Simulation summary

Task: estimate the PBE+D3(BJ) result for PbSiP2 (R3m) ((0001) plane strained biaxially by +0.8%).
Answer: length of lattice vector a 3.764 angstrom, unit-cell edge length c 25.23 angstrom, density 4.783 g/cm3, average nearest-neighbor distance 2.347 angstrom, minimum first-shell coordination distance d_min of P 2.193 angstrom and longest P bond length in the first coordination shell 2.359 angstrom

Task: estimate the GGA-PBE result for MoRe3S4Te4 (R3m) (+1.5% biaxial strain in the (0001) plane).
Answer: strain perpendicular to the (0001) plane -1.176 %

Task: estimate the PET-OMAD-S (machine-learned potential) result for TeMoO6 (P4mm) (remark: without LO-TO splitting).
Answer: ω_max(Γ) 919 1/cm

Task: estimate the MACE-MPA-0 (machine-learned potential) result for double perovskite barium nickel tungstate (sheared by +4.5% between the [110] and [001] axes).
Answer: strain energy 7.184 meV/atom and σ_shear 3.713 GPa

Task: estimate the r²SCAN result for t-hafnium oxide.
Answer: volume 11.1 Å³/atom
Measurements on HfO2 (P21/c) find a volume of 11.53 Å³/atom (diffraction).

Task: estimate the PBE+D3(BJ) result for WCrS2Se2 (P3m1) ((0001) plane strained biaxially by -2%).
Answer: length of lattice vector a 3.097 angstrom, unit-cell edge length c 12.40 angstrom, density 7.381 g/cm3, average nearest-neighbor distance 2.380 angstrom, minimum first-shell coordination distance d_min of Cr 2.288 angstrom and longest Cr bond length in the first coordination shell 2.408 angstrom

Q: What does GGA-PBEsol give for wurtzite BeTe (P63mc)?
A: The volume is 22.1 Å³/atom.

Task: estimate the GGA-PBE result for Sr2MnO4 (I4/mmm) (-0.8% biaxial strain in the (001) plane) (remark: doubtful).
Answer: orientationally averaged effective hole mass (harmonic average) 1.976 m0

Task: estimate the r²SCAN result for HfZr4NbN6 (Cm) (+1.5% biaxial strain in the (001) plane).
Answer: volume 12.0 Å³/atom

Q: What does HSE06@PBE give for CsNaF2 (P4/mmm)?
A: The calculated electronic band gap is 5.87 eV.

Q: What does GGA-PBE give for CaCd2Sb2 (P-3m1)?
A: The volume is 29.5 Å³/atom.
Experimentally, it has a volume of 28.44 Å³/atom (diffraction).

Task: estimate the SevenNet-l3i5 (machine-learned potential) result for Pb2GeSn (P3m1).
Answer: elastic stiffness constant C44 3.31 GPa, Poisson's ratio (Hill) 0.439, v_L (polycrystal) 2.626 km/s, transverse acoustic velocity v_T in polycrystalline form 0.869 km/s and θ_D from the mean sound velocity 89.94 K

Task: estimate the HSE06@PBE result for rock-salt lithium chloride (Fm-3m).
Answer: calculated electronic band gap 7.57 eV
Experiment gives it a band gap of 9.4 eV (NaCl structure).

Q: What does SCAN give for K2CaC2O6 (R-3m) ((0001) plane strained biaxially by -1.5%) (remark: doubtful)?
A: The orientationally averaged effective hole mass (harmonic average) is 2.164 m0.

Q: What does GGA-PBE give for TiWRu2 (Pmma) (at the lattice parameters of TiTaRu2)?
A: The near-Fermi-level density of states (DOS, window half-width ≈ 0.2 eV) is 0.641 states/eV per atom.

Q: What does GGA-PBE give for PdSn4 (Ccce) (-1.5% uniaxial strain along [001], other dimensions held)?
A: The near-Fermi-level density of states (DOS, window half-width ≈ 0.2 eV) is 0.362 states/eV per atom, the strain energy is 1.751 meV/atom and the σ (uniaxial, tension positive) is -1.247 GPa.